DFT results

We ran PBEsol on ordered Cd0.2Mg0.4Zn0.4Se0.2Te0.8 [Cm, No. 8] and found that its mean atomic volume is 30.0 Å³/atom.
When C4F6 [R-3m, No. 166] (+3% isotropic strain within the (0001) plane) is calculated with r2SCAN+D3(BJ) (remark: doubtful: two programs disagree under rVV10), the mean atomic volume is 14.5 Å³/atom.
When ordered Mg0.5Cd0.25Zn0.25S [P3m1, No. 156] (P3m1 configuration, 40% heteroatomic pairs) is calculated with PBEsol, the mean atomic volume is 22.2 Å³/atom.
When ordered Hf0.2Ti0.8N [Immm, No. 71] (uniaxial [010] strain of +0.5%) is calculated with GFN1-xTB (tight binding), the mean atomic volume is 9.4 Å³/atom.
We ran PET-OMat-S (machine-learned potential) on RuCoPbO6 [P312] and found that its mean atomic volume is 12.5 Å³/atom.
We ran HSE06 on stannite Cu2ZnSiTe4 (+0.8% isotropic strain within the (001) plane) and found that its mean atomic volume is 27.1 Å³/atom.
When Y2GeC [P63/mmc, No. 194] is calculated with HSE06, the mean atomic volume is 20.8 Å³/atom.
When EuGe2-type barium disilicide is calculated with r2SCAN, the mean atomic volume is 25.5 Å³/atom. Measurements on BaSi2 (P-3m1) find a volume of 25.20 Å³/atom (diffraction).